Compound & Space group & System & Theory & Remark & Result & experiment \\
\hline
orthorhombic AgGaSe₂ & - & - & r2SCAN meta-GGA & - & atomic volume 25.0 A^3/atom & AgGaSe2 (I-42d): volume = 24.26 Å³/atom (diffraction) \\
La2CuGa4Al3 & P-4m2 & neutral La vacancy, 30-atom cell & r²SCAN+rVV10 & doubtful: the average over energy may be far from the value at the Fermi level itself, and can even change the other way & density of electronic states g(E) within roughly 0.4 eV on either side of the Fermi level 0.298 states/eV per atom & - \\
LaAgGeTe₃ & P2₁/m & neutral germanium on the tellurium site (next to 1 Ag, 2 Ge and 3 La), 24-atom supercell, referenced to the pure elements & r²SCAN+SOC & doubtful: it includes the strain energy of another functional's geometry & E_form 2.44 eV & - \\
Ba₂NH & R3m & neutral native hydrogen interstitial, 28-atom supercell & DD-PBE0 & - & calculated HOMO-LUMO energy gap ΔEHL 0.000 eV & - \\
ZrNbTe4 & C2/m & - & rVV10 & - & wavenumber of the lowest-lying optical phonon at the Brillouin zone centre (negative if imaginary) 72.31 cm-1 & - \\
Zr₈Cu & I4/mmm & (100)-oriented surface, 18.9 Å thick film & DFT-LDA & doubtful: it includes the strain energy of another functional's geometry & surface formation energy 1.98 J/m^2 & - \\
V₃S₄ & C2/m & (110)-oriented surface, 15.3 Å thick film & SCAN+rVV10 & not the ground state; doubtful & E_vac − EF 5.03 eV & - \\
Sr₂IrN₂ & I4/mmm & - & vdW-DF2 & - & density of electronic states g(E) within roughly 0.4 eV on either side of the Fermi level 0.595 states/eV per atom & - \\
Nb₇Au & P4/mmm & neutral interstitial boron atom, 32-atom supercell & HSE06 hybrid DFT & - & density of electronic states g(E) within roughly 0.4 eV on either side of the Fermi level 0.678 states/eV per atom & - \\
Pb6S5Te & P-3m1 & - & DFT (PBEsol) & - & calculated width of the largest electronic gap close to EF 0.278 eV; calculated HOMO-LUMO energy gap ΔEHL 0.278 eV & - \\
ZrRuCoGa & F4̄3m & (110)-oriented surface, 6.5 Å thick film & DFT-LDA & - & E_vac − EF 4.50 eV & - \\
MnTe₂ & P3̄m1 & two-dimensional structure, 3L & HSE06 hybrid DFT & - & calculated E_gap 0.00 eV & - \\